DFT results

tetragonal SnO, -3% [110] uniaxial strain, lateral dimensions fixed
functional: optB88-vdW
remark: without LO-TO splitting
top optical phonon: 479 cm⁻¹

CSi7 [Pmm2]
functional: r²SCAN
remark: without LO-TO splitting
top optical phonon: 700 cm⁻¹

Al2InP3 [P6_322], -3.6% biaxial (10-10) strain at constant perpendicular cell length
functional: GFN1-xTB (tight binding)
remark: without LO-TO splitting
top optical phonon: 354 cm⁻¹

SrAgAsO4 [Cmcm]
functional: optB88-vdW
remark: without LO-TO splitting
top optical phonon: 741 cm⁻¹

Lu2SiS [R-3m]
functional: GGA-PBEsol
remark: without LO-TO splitting
top optical phonon: 345 cm⁻¹

CdIn2SiO6 [R3], constrained to the ZnIn2SiO6 lattice
functional: r²SCAN
remark: without LO-TO splitting
top optical phonon: 771 cm⁻¹

H4NF [P-43m], +1.5% shear strain between [110] and [001]
functional: GGA-PBEsol
remark: without LO-TO splitting
top optical phonon: 3011 cm⁻¹
measured: unstrained H4NF (P63mc): highest zone-centre phonon = 2876 cm⁻¹ (powder, Raman spectroscopy)

Ta2Co [I4/mcm], -2% isotropic strain within the (001) plane
functional: r²SCAN
remark: without LO-TO splitting
top optical phonon: 321 cm⁻¹